formula, space group, system, functional, remark, result, expt.
InGaB2N4, #121, -, r²SCAN, -, cell parameter a 4.088 Å; lattice parameter c 8.834 Å; mass density 5.899 g/cm3; average distance from each atom to its closest neighbor 1.750 Å; minimum first-shell distance around B 1.666 Å; maximum first-shell bond length around boron 1.666 Å, -
LaAu5F8, #119, in the LaAg5F8 lattice, HSE06, -, average distance from each atom to its closest neighbor 2.226 Å; average distance from the Au site to its 4 nearest neighbors 2.434 Å, -
HfTi3Zr4N2, #69, -, PET-MAD-S 1.6 (machine-learned potential), -, compression modulus 135 GPa, -
KHS (potassium hydrogen sulfide), #11, -, PBEsol, -, calculated smallest valence-to-conduction band gap at the same k-point 3.216 eV, -
As2SnSe5, #1, -, r²SCAN+D3(BJ), -, static dielectric constant ε_0 9.2, -
L10 NiPt, #123, -, PET-OMat-S (machine-learned potential), -, ΔE_f -0.10 eV atom⁻¹, "Pt0.5Ni0.5 (alloy, Fm-3m): formation enthalpy -9.264 kJ/mol (298 K, solid solution, from solid Pt and Ni)"
GaAl2BN4, #121, under an applied pressure of 6 GPa, r²SCAN, -, volume per atom 9.1 Å^3/atom, -
Ga2B4As3Bi3, #156, -, PBEsol, -, C44 49.57 GPa; Poisson's ratio from the Hill-averaged bulk and shear moduli 0.217; v_L (polycrystal) 4.665 km s⁻¹; polycrystalline transverse sound velocity 2.803 km s⁻¹; Debye temperature derived from elastic moduli 340.4 K, -
Hg2Br3I, #8, under an applied pressure of 2 GPa, LDA, doubtful, lowest optical-branch frequency at the BZ center (negative for an imaginary mode) 24.86 cm-1, -
Ge5Si2C, #156, +0.75% uniaxial deformation along [11-20], TASK, -, density of states within about 0.2 eV of the Fermi energy 0.053 states/eV per atom, -
Al4N3As, #25, -, PBEsol+D3(BJ), -, density of states within about 0.2 eV of the Fermi energy 0.103 states/eV per atom, -
MgCN2, R-3m, -0.8% uniaxial strain along [11-20], PET-MAD-S 1.6 (machine-learned potential), -, volume per atom 10.8 Å^3/atom, -
LaVO4, Pban, -, r²SCAN, -, compression modulus 131 GPa, LaVO4 (P21/c): bulk modulus 106 GPa (equation of state)
HfTiSi2O8, #119, -, PET-OMat-S (machine-learned potential), -, volume per atom 10.5 Å^3/atom, -
As (arsenic), #12, -, r²SCAN+D3(BJ), -, mass density 5.739 g/cm3; average distance from each atom to its closest neighbor 2.513 Å; cell parameter a 6.508 Å; b-axis length 3.753 Å; lattice parameter c 4.161 Å; conventional-cell β 121.4 degrees, "As (gray arsenic (α), R-3m): density 5.73 g/cm³"
SrTiP2O8, C2/m, on the lattice of SrHfP2O8, PBEsol, without LO-TO splitting, maximum zone-center phonon frequency (no LO-TO splitting) 1147 cm-1, -
InGeCrF6, P3, -, HSE06, -, calculated band gap E_g 3.47 eV, -
BeCd3Se4, #121, -, GW (G0W0@HSE06), -, calculated smallest valence-to-conduction band gap at the same k-point 2.390 eV, -
Sr4As2HBr, #166, -, PET-OMAD-S+D3(BJ) (machine-learned potential), -, modulus of rigidity (Hill average) 20.24 GPa; Young's modulus (Voigt–Reuss–Hill average) 49.84 GPa; C11 63.04 GPa; C12 22.61 GPa; C13 21.52 GPa; C33 34.17 GPa, -
Nb3Mo5, #5, -, PBEsol, -, density of states within about 0.2 eV of the Fermi energy 0.522 states/eV per atom; modulus of rigidity (Hill average) 98.99 GPa; Young's modulus (Voigt–Reuss–Hill average) 261.5 GPa; Poisson's ratio from the Hill-averaged bulk and shear moduli 0.321; v_L (polycrystal) 6.187 km s⁻¹; polycrystalline transverse sound velocity 3.178 km s⁻¹, -
Sc2Cd, #63, in the Sc2Zn lattice, r²SCAN, without LO-TO splitting, maximum zone-center phonon frequency (no LO-TO splitting) 268 cm-1, -
BeMg3SeTe3, Cm, -, PET-OMAD-S (machine-learned potential), -, modulus of rigidity (Hill average) 12.96 GPa; Young's modulus (Voigt–Reuss–Hill average) 35.19 GPa; Poisson's ratio from the Hill-averaged bulk and shear moduli 0.357; v_L (polycrystal) 3.833 km s⁻¹; polycrystalline transverse sound velocity 1.807 km s⁻¹; Debye temperature derived from elastic moduli 198.4 K, -
In2Ga2S5Se, #5, -, mBJ, -, calculated smallest valence-to-conduction band gap at the same k-point 1.313 eV, -
SrHOBr, #186, -, r²SCAN+D3(BJ), -, volume per atom 19.8 Å^3/atom, -